HSE03 predicts that an ultrathin sheet of BiSbSe$_2$Te in #160 (1 ML) (remark: doubtful: the run may have ended in a false, metastable or unconverged electronic or spin state) has an electron affinity (EA) of 4.7 eV. SevenNet-0 (machine-learned potential) gives a (100)-oriented CoFe surface in #65 (film thickness 4.2 Å) an E$_{surf}$ of 3.0 J/m2. DFT-LDA gives a sheet of Al3BN4 an average in-plane Young's modulus Y$_{2D}$ of 139.8 N/m. PBE+D3(BJ) predicts that Bi substituting for Te in Sn2S2SeTe in P3m1 (under +1% of biaxial strain in the (0001) plane (on the ordered crystal's own axes), 1 in 4) has a lattice constant a of 3.837 Å, a c of 11.96 Å, a doped-site bond distance d$_{avg}$, averaged over the 3 nearest neighbours of 2.847 Å and a ΔV/V (per-atom volumes) of 0.158 %. DFT (PBE) gives a chromium-for-molybdenum substitution ($\mathrm{Cr_{Mo}}$) in ordered W$_{0.75}$Mo$_{0.25}$ in #166 (+1% biaxial strain in the (0001) plane (cubic {111}), 12.5% Cr substitution) (remark: doubtful) a density of states within about 0.4 eV of the Fermi energy of 0.549 states/eV per atom. PBE+D3(BJ) predicts that ZnTiO$_2$Cl$_2$ in #25 has a formation enthalpy of -2.0 eV/atom. PBE+D3 predicts that a (10-10)-oriented wurtzite ZnTe surface (film thickness 11.3 Å) has an ionisation energy of 5.2 eV. In the lab, ZnTe (F-43m) shows an ionisation energy of 5.79 eV. DFT (r2SCAN) gives MgZn$_3$Cd$_2$O$_6$ in #8 (remark: doubtful: it includes the strain energy of another functional's geometry) an E$_{mix}$ (ref. MgZn$_5$O$_6$ and MgCd$_5$O$_6$, both Cm) of 10.06 meV per atom. DFT (PBEsol) gives HfZr$_2$N$_3$ in #164 an incompressibility of 273 GPa. DFT (r2SCAN) gives a (001)-oriented MnP-type IrSi surface (film thickness 12.5 Å) a work function Φ of 4.9 eV. Experiment gives IrSi (Pnma) a work function of 5.08 eV (photoemission in UHV). DFT (PBEsol) gives an ultrathin sheet of Hf$_2$ZrSeS$_5$ a mean nearest-neighbour distance of 2.539 Å, a geometric thickness (center to center of the outermost atoms) of 3.282 Å, a lattice constant a of 7.259 Å, a cell length b of 9.577 Å, a mean separation ⟨d⟩ between sulfur and its 3 closest neighbors of 2.532 Å and a mean separation ⟨d⟩ between selenium and its 3 closest neighbors of 2.673 Å. rev-vdW-DF2 gives a (100)-oriented WP$_2$ surface in #12 (film thickness 3.7 Å) (remark: doubtful) a density of states within about 0.2 eV of the Fermi energy of 0.433 states/eV per atom. LAK predicts that a (111)-oriented Si-I surface (H-passivated thin film, t = 15.7 Å) (remark: doubtful: it includes the strain energy of another functional's geometry) has a surface energy referenced to the bulk and molecular H$_2$ of 0.040 J/m2. PW91 predicts that a (100)-cut slab of Pd$_3$In (approximately 8 Å in thickness, {110}-oriented in the parent tetragonal frame, thallium in place of the outermost indium) has a work function Φ of 4.6 eV. PBE+D3 predicts that a neutral nitrogen vacancy defect ($\mathrm{Vac_{N}}$) (next to 1 Ge and 2 Si) in ordered Ge$_{0.5}$Si$_{2.5}$N$_4$ in #82 (28-atom host supercell, chemical potentials taken from the elemental phases) (remark: doubtful: it includes the strain energy of another functional's geometry) has a formation enthalpy of 4.1 eV. DFT (PBEsol) gives the (11-20) surface of MoP in P-6m2 (6.4 Å film) a mean nearest-neighbour distance of 2.392 Å, a height difference between the highest and lowest nuclei in the film of 5.050 Å and a shortest nearest-neighbor distance of 2.359 Å. PBE+D3(BJ) predicts that a sheet of rhombohedral Bi2Se3 in R-3m (3 layers) has a cleaving energy of 0.4 J/m2. DFT (PBE) gives a (11-20)-oriented InBP$_2$ surface in #156 (film thickness 3.6 Å) (remark: doubtful: it includes the strain energy of another functional's geometry) an E$_{surf}$ of 0.1 J/m2. DFT (PBEsol) gives Ge3SiO8 in Pmmm a calculated largest eigenvalue gap in the neighborhood of the Fermi level of 2.215 eV and a calculated energy gap between occupied and unoccupied states of 2.215 eV. DFT (PBEsol) predicts that a neutral hafnium vacancy defect ($\mathrm{Vac_{Hf}}$) in rock-salt HfC (32-atom simulation cell, C-rich chemical potentials) has a formation enthalpy of 7.5 eV. LAK gives a palladium-for-ruthenium substitution ($\mathrm{Pd_{Ru}}$) in RuNiAl$_4$ in #166 (substitution level 1/4) (remark: doubtful: it includes the strain energy of another functional's geometry) a substitution energy E$_{sub}$ of -0.6 eV. DFT (PBE) predicts that Ru in #225 has a density of states within about 0.2 eV of the Fermi energy of 1.116 states/eV per atom and a ⟨v$_F$⟩ of 6.646 10⁵ m/s. PW91 gives NbRuCoAl in #99 a density of states within about 0.2 eV of the Fermi energy of 0.718 states/eV per atom and a ⟨v$_F$⟩ of 2.913 10⁵ m/s. PBE+D3(BJ) predicts that a sheet of NbSe2 in P63/mmc (2 layers) (remark: doubtful) has a work function Φ of 5.5 eV. DFT (PBE) predicts that the (100) surface of NbSiAs in P4/nmm (6.9 Å film) has a density of states within about 0.2 eV of the Fermi energy of 0.598 states/eV per atom. r²SCAN+D3(BJ) predicts that ordered W$_{0.5}$Mo$_{0.5}$Te$_2$ in #8 has a volume of 26 Å3/atom. DFT-LDA predicts that a (110)-oriented ordered PbS$_{0.8}$Se$_{0.2}$ surface in #139 (film thickness 5.9 Å) (remark: doubtful) has an E$_{surf}$ of 0.2 J/m2. DFT (PBE) predicts that a (111)-oriented K2PtCl6-type Rb$_2$WCl$_6$ surface (film thickness 11.4 Å) has a work function Φ of 4.0 eV. LAK gives a neutral yttrium vacancy defect ($\mathrm{Vac_{Y}}$) (next to 6 Te) in YTeF in #166 (24-atom host supercell) a calculated largest eigenvalue gap in the neighborhood of the Fermi level of 0.651 eV and a calculated energy gap between occupied and unoccupied states of 0.000 eV. r²SCAN+rVV10 gives a palladium-for-copper substitution ($\mathrm{Pd_{Cu}}$) in CuCo$_2$BiO$_4$ in #2 (substitution level 1/4) (remark: doubtful: it includes the strain energy of another functional's geometry) a substitution energy E$_{sub}$ of -0.7 eV. DFT (PBEsol) gives a (010)-oriented FeNiB$_2$ surface in #11 (film thickness 7.5 Å) (remark: doubtful: the gap is so narrow that the bands may be crossed or inverted) a calculated direct band gap of 0.181 eV. DFT (r2SCAN) gives a lead-for-indium substitution ($\mathrm{Pb_{In}}$) in a sheet of ordered In$_{0.5}$Ga$_{0.5}$Se (substitution level 1/9) a maximum site-projected spin moment of 0.169 μB.